Calculated properties

formula; symmetry; case; expt.; functional; remark; volume per atom [Å^3/atom]
monoclinic NbLuSe4; C2/c; +1% isotropic strain within the (001) plane; -; DFT-PBEsol; -; 23.5
stannite-type copper zinc tin sulphide; -; under uniaxial strain of +2.25% in the [110] direction; unstrained Cu2ZnSnS4 (I-4): volume = 20.02 Å³/atom (293 K, diffraction); DFT-HSE06; -; 20.3
Sc4SeO2; R-3m; -; -; DFT-PBEsol; -; 15.1
CsAgAu2Se2; C2/m; -; -; DFT-PBEsol; -; 30.6
monoclinic SbSe2; C2/m; -; -; r2SCAN+D3(BJ); -; 27.3
ScV2; P6/mmm; +3% biaxial strain in the (0001) plane; -; DFT-PBEsol; -; 16.5
orthorhombic NbTi3Si2; Cmcm; -; -; DFT-PBEsol; -; 15.3
orthorhombic Nb3B4; Immm; -; volume = 10.97 Å³/atom (diffraction); HSE12s; -; 10.3
cubic Ti3Si; Fm-3m; -; -; DFT-PBEsol; -; 15.0
tetragonal AlCd2CuTe4; I-42m; -; -; AM05; -; 30.6
hexagonal ordered Mg0.875Zn0.125; P-6m2; under uniaxial strain of +1% in the [1-100] direction; -; DFT-HSE06; -; 21.7
tetragonal niobium(IV) fluoride (NbF4); I4/mmm; +2% isotropic strain within the (001) plane; -; rVV10; -; 13.9
tetragonal PdRu3Sc4; I4_1/amd; -; -; DFT-r2SCAN; -; 16.7
hexagonal SrNaSb; P6_3/mmc; -; -; DFT-PBEsol; -; 30.9
rhombohedral silver aluminum diselenide (AgAlSe2); R3m; -; AgAlSe2 (I-42d): volume = 23.83 Å³/atom (diffraction); DFT-r2SCAN; -; 25.1
tetragonal WTiRb2N4; I-4; +1% isotropic strain within the (001) plane; -; HISS+SOC; -; 18.5
rhombohedral SnZnPb3S5; R3m; -; -; DFT-HSE06; -; 24.7
tetragonal Ga2Cu2La; P4/nmm; -; -; MACE-MPA-0 (machine-learned potential); -; 18.8
full-Heusler GaFeCo2; -; -; volume = 11.80 Å³/atom (diffraction); PET-OMat-S (machine-learned potential); -; 11.7
perovskite URbO3; -; -; volume = 16.15 Å³/atom (diffraction); DFT-PBEsol; -; 16.0
cubic Ir3Cr; Pm-3m; -; -; TPSS; -; 13.7
rhombohedral Zn3CdGeO6; R3m; -; -; SevenNet-l3i5 (machine-learned potential); -; 12.5
A15 V3Pd; Pm-3n; -; volume = 14.07 Å³/atom (diffraction); OFR2; -; 13.5
orthorhombic Pt2Fe3Rh2Ir; Fmmm; -; -; DFT-PBEsol; -; 13.4
hexagonal InNi3; P6_3/mmc; at 8 GPa; -; DFT-HSE06; doubtful; 12.4
Cd5ZnS2Te4; Cm; +1.5% biaxial strain in the (001) plane; -; DFT-r2SCAN; -; 31.1
Hf3Pt4Ge4; Immm; -; -; DFT-PBEsol; -; 16.7
monoclinic Au3YLa2O6; C2/m; -; -; DFT-PBEsol; -; 18.0
Nb2Se3; P21/m; -; volume = 20.02 Å³/atom (diffraction); GFN1-xTB (tight binding); -; 18.2
trigonal ordered Mg0.125Cd0.875S0.625Se0.375; P3m1; -; -; SevenNet-0 (machine-learned potential); -; 27.2
beta-cristobalite SiO2; I-42d; -1.2% biaxial strain in the (100) plane; unstrained SiO2 (P3221): volume = 12.58 Å³/atom (298 K, diffraction); DFT-PBEsol; -; 14.7
chalcopyrite magnesium germanium diphosphide; -; -; -; PET-OMat-S (machine-learned potential); -; 22.6